Calculated properties

[r²SCAN] N1 Si1 Ta1 Zr1 in R3m, No. 160: mean atomic volume = 14.7 Å^3/atom
[PET-OMat-S (machine-learned potential)] α-cuprous tetrachloroaluminate: mean atomic volume = 26.3 Å^3/atom [lab value: CuAlCl4 (Pna21): volume = 25.06 Å³/atom (293 K, diffraction)]
[PET-OMAD-S (machine-learned potential)] antifluorite dipotassium telluride: mean atomic volume = 44.2 Å^3/atom [lab value: volume = 46.50 Å³/atom (diffraction)]
[rev-vdW-DF2] hafnium niobium carbide Hf3NbC4 in Pm-3m, No. 221: mean atomic volume = 12.1 Å^3/atom
[LDA] Cd1 Hg1 S1 Te1 in R3m, No. 160, (10-10) in-plane biaxial strain of -1.5%: mean atomic volume = 28.4 Å^3/atom
[r²SCAN] Hf2Ti3N5 in I4/mmm: mean atomic volume = 10.4 Å^3/atom
[LDA] scandium zinc thallium carbide ScZnTlC2 in P-4m2, No. 115, pressure: 10 GPa: mean atomic volume = 14.3 Å^3/atom
[GGA-PBE] CdSnO3 (cadmium metastannate) in C2/m, No. 12: mean atomic volume = 14.9 Å^3/atom